{"compound": "InNaSe2", "space_group": "R-3m", "system": "-2.4% (0001) biaxial strain", "observed": "unstrained InNaSe2 (R-3m): volume = 23.79 Å³/atom (diffraction)", "method": "SevenNet-l3i5 (machine-learned potential)", "volume [Å³ per atom]": 24.1}
{"compound": "wurtzite ZnO", "space_group": "P63mc", "observed": "electron mass = 0.27 m_e (wurtzite)", "method": "GLLB-SC", "mean electron effective mass [electron masses]": 0.24}
{"compound": "Zn4Te3Se", "space_group": "P-43m", "method": "PBEsol", "calculated band gap [eV]": 1.02}
{"compound": "AlB2P2Sb", "space_group": "I-4m2", "method": "PBEsol", "lowest optical phonon at the zone centre (negative if imaginary) [cm⁻¹]": 127.3}
{"compound": "C3MoSi2", "space_group": "P3m1", "method": "r²SCAN", "density of states within about 0.2 eV of the Fermi level [states/eV per atom]": 0.218, "Drude plasma energy (mean over directions) [eV]": 2.476, "Drude plasma energy (in the basal plane) [eV]": 2.903, "Drude plasma energy (along c) [eV]": 1.240, "resistivity times mean free path, ρλ (mean over directions) [10⁻¹⁶ Ω m²]": 29.79, "resistivity times mean free path, ρλ (in the basal plane) [10⁻¹⁶ Ω m²]": 21.61}
{"compound": "dhcp La", "space_group": "P63/mmc", "observed": "bulk modulus = 24.617 GPa (298 K, isothermal)", "method": "PBEsol", "bulk modulus [GPa]": 27}
{"compound": "rock-salt calcium telluride", "space_group": "Fm-3m", "observed": "optical gap = 4.1 eV", "method": "revPBE", "calculated band gap [eV]": 1.50}
{"compound": "zinc-blende AlP", "space_group": "F-43m", "system": "+1.2% biaxial strain in the (001) plane", "method": "PBE+D3", "volume [Å³ per atom]": 20.8}
{"compound": "2H-SiC", "space_group": "P63mc", "system": "+2.4% uniaxial strain along [0001]", "observed": "unstrained SiC (6H, P63mc): thermal conductivity = 4.9 W/(cm K) (in the basal plane, 298 K), thermal conductivity = 273 W/(m K) (single crystal, along c, 300 K, semi-insulating); unstrained SiC (phase not stated): thermal conductivity = 4.9 W/(cm K) (300 K)", "method": "PBEsol", "lowest optical phonon at the zone centre (negative if imaginary) [cm⁻¹]": 253.9, "mean lattice thermal conductivity at 300 K [W/(m K)]": 416.2, "lattice thermal conductivity across the c axis at 300 K [W/(m K)]": 448.6, "lattice thermal conductivity along the c axis at 300 K [W/(m K)]": 351.6, "mean lattice thermal conductivity at 300 K with a single isotope of each element [W/(m K)]": 467.3}
{"compound": "gallium(III) phosphide", "system": "+1.6% (001) biaxial strain", "observed": "unstrained GaP (zinc blende, F-43m): highest zone-centre phonon = 367.3 cm⁻¹ (300 K, Raman scattering)", "method": "PBEsol", "remark": "without LO-TO splitting", "highest zone-center phonon frequency [cm⁻¹]": 349}
{"compound": "N3Nb2Ti", "space_group": "P-6m2", "method": "r²SCAN", "volume [Å³ per atom]": 10.5}
{"compound": "AlB2-type YB2", "space_group": "P6/mmm", "system": "at 4 GPa", "method": "PET-OMAD-S (machine-learned potential)", "elastic constant C44 [GPa]": 162.2, "Poisson's ratio (Hill average)": 0.163, "longitudinal speed of sound in a polycrystal [km/s]": 8.285, "transverse speed of sound in a polycrystal [km/s]": 5.256, "elastic Debye temperature [K]": 761.4}